Computed values

When ordered Ga0.5Al0.5N (P3m1) (under uniaxial strain of -2% in the [1-100] direction) is calculated with PET-MAD-S 1.6 (machine-learned potential), the energy relative to the unstrained cell is 4.444 meV/atom and the uniaxial stress, positive in tension is -6.372 GPa. When 24R-SiC (biaxial ε∥ = +1.6%, (10-10) plane) is calculated with DFT (PBE), the strain normal to the (10-10) plane is -0.490 %. As measured, ZrSi (FeB type, Pnma) has a formation enthalpy of -37 kcal/mol, or -0.802 eV/atom (298 K). When β-ZrSi is calculated with rSCAN (remark: doubtful: it includes the strain energy of another functional's geometry), the formation energy is -1.00 eV/atom. In the lab, unstrained Cu2PbO2 (C2/c) shows a band gap of 1.7 eV (powder, optical measurement). When Cu2PbO2 (C2/c) (+1.12% shear strain between [001] and [010]) is calculated with mBJ, the theoretical band gap is 0.56 eV. When Cd3SeTe2 (Imm2) (+1.2% shear deformation between [010] and [100]) is calculated with DFT (PBEsol), the mean electron effective mass is 0.05 m_e. When WMoS4 (P-6m2) (+1% biaxial strain in the (0001) plane) is calculated with PBE+D3(BJ), the volume is 17.7 Å³/atom. We ran DFT (PBEsol) on ordered Si0.5Ge0.5 (R-3m) (under uniaxial strain of +2% in the [11-20] direction) and found that its volume is 21.7 Å³/atom. We ran DFT (PBE) on NaBTe2 (Amm2) and found that its volume is 32.1 Å³/atom.